With r²SCAN+U, we obtain for tetragonal Li₂FeVO₄ in I4̄m2, No. 119 an energy of formation of -2.20 eV per atom.

With DFT (r2SCAN), we obtain for Zr3Cu5 in P-1 a density of 7.73 g/cm³, an energy above competing phases of 80 meV/atom, a cohesive energy of 4.67 eV/atom and a states at Fermi level of 0.66 per eV per atom.

With r²SCAN+D3, we obtain for tetragonal NbCo₂ in I4/mmm, No. 139 a shear modulus of 86 GPa and a Young's modulus of 226 GPa. In the lab, NbCo2 (Fd-3m) shows a Young's modulus of 290 GPa (nanoindentation).

Calculations on FeGa2Sn in P-4 with DFT (r2SCAN) yield a density of 6.65 g/cm³, an energy above competing phases of 70 meV/atom, a cohesive energy of 3.41 eV/atom and a states at Fermi level of 0.28 per eV per atom.

Calculations on orthorhombic GaHfF₇ in Pca2₁, No. 29 with r²SCAN+rVV10 yield a volume of 11.9 Å³ per atom.

Calculations on Cs2NiCoO4 in P-1 with r²SCAN+U yield a largest atomic moment of 2.67 μB, a magnetisation of 0.00 T and a lead of parallel spins over the best other order of -287 meV per magnetic atom.

With DFT (r2SCAN), we obtain for tetragonal Nb₂Fe in P4/mmm, No. 123 an energy of formation of 0.07 eV per atom.

Calculations on CrVF7 in Imma with r²SCAN+U+rVV10 yield an energy of formation of -2.99 eV per atom.

With DFT (PBEsol), we obtain for the (101̄3) surface plane of hexagonal Ti₅B₄S₃ in P6̄m2, No. 187 a surface energy of 2.43 J/m².

Calculations on the (101̄0) surface plane of hexagonal AlSi₂C₂N in P6₃mc, No. 186 with DFT (r2SCAN) yield an ionization potential of 4.91 eV.

Calculations on orthorhombic Cu₂HgRuSe₄ in Pca2₁, No. 29 with r²SCAN+rVV10 yield a density of 8.10 g/cm³, an energy above competing phases of 56 meV/atom, a cohesive energy of 3.58 eV/atom and a states at Fermi level of 0.43 per eV per atom.

Calculations on orthorhombic ThFe₂SnC in Cmcm, No. 63 with DFT (r2SCAN) yield a largest atomic moment of 2.29 μB, a magnetisation of 0.00 T, a size of the spin polarisation at Fermi level of 0.00 % and a lead of parallel spins over the best other order of -207 meV per magnetic atom.

With DFT (r2SCAN), we obtain for Ti2RuO6 in P21/c a volume of 10.5 Å³ per atom.

Calculations on monoclinic FeBSe₃ in C2/m, No. 12 with r²SCAN+rVV10 yield a net moment of 0.00 μB per atom.

With DFT (r2SCAN), we obtain for the (101) surface plane of tetragonal Sc₂RhIr₁₁Sn₂B₂ in P4/mmm, No. 123 a surface energy of 2.40 J/m².

Calculations on Si2BAs in Pna21 with HSE06 with spin-orbit coupling yield a theoretical band gap of 0.88 eV.

Calculations on orthorhombic CrI₂ with hybrid DFT (HSE06) yield a theoretical least direct gap of 2.57 eV.

Calculations on monoclinic TaWO₅ in C2/c, No. 15 with r²SCAN+U yield a net moment per magnetic atom with spins free to turn of 0.00 μB.

Calculations on tetragonal NiNb₂O₆ in P4₂/mnm, No. 136 with r²SCAN+U yield a net moment of 0.00 μB per atom.

With DFT (r2SCAN), we obtain for orthorhombic Sr₂Gd₂O₅ in Pbam, No. 55 a density of 6.58 g/cm³, an energy above competing phases of 41 meV/atom and a cohesive energy of 6.22 eV/atom.

With r²SCAN+rVV10, we obtain for monoclinic Fr₂SrCdAt₆ in P2₁/c, No. 14 a density of 6.71 g/cm³ and an energy above competing phases of 7 meV/atom.

With DFT (r2SCAN), we obtain for the (31-1) surface of Na2Mg3F8 in C2/m a surface energy of 0.52 J/m².

Calculations on TeSO in P-1 with r²SCAN+rVV10 yield an energy of formation of -0.56 eV per atom.

With r²SCAN+U, we obtain for triclinic TlFeO(CO₃) in P1̄, No. 2 a volume of 12.8 Å³ per atom.

Calculations on monoclinic Cu₂NbO₃ in P2₁/m, No. 11 with DFT (r2SCAN) yield a density of 5.79 g/cm³, an energy above competing phases of 149 meV/atom, a cohesive energy of 5.46 eV/atom and a states at Fermi level of 0.07 per eV per atom.

Calculations on monoclinic Ba₂CuO₂(BO₃) in P2₁/m, No. 11 with DFT (r2SCAN) yield an energy of formation of -2.37 eV per atom.

Calculations on monoclinic Ti₂CrSn₄ in C2/c, No. 15 with DFT (r2SCAN) yield a density of 7.24 g/cm³, an energy above competing phases of 33 meV/atom, a cohesive energy of 3.88 eV/atom and a states at Fermi level of 0.45 per eV per atom.

Calculations on Y2PtSe4 in P21/c with r²SCAN+rVV10 yield an energy of formation of -1.62 eV per atom.

With r²SCANh, we obtain for triclinic CuNiF₇ in P1̄, No. 2 a volume of 12.2 Å³ per atom.

Calculations on delta-Cr (nonmagnetic calculation) with DFT (r2SCAN) yield an energy of formation of 0.35 eV per atom.

With r²SCAN+rVV10, we obtain for SbICl2 in P-1 an energy of formation of -0.82 eV per atom.

Calculations on ScGa3O3 in P-4m2 with DFT (r2SCAN) yield an energy of formation of -1.95 eV per atom.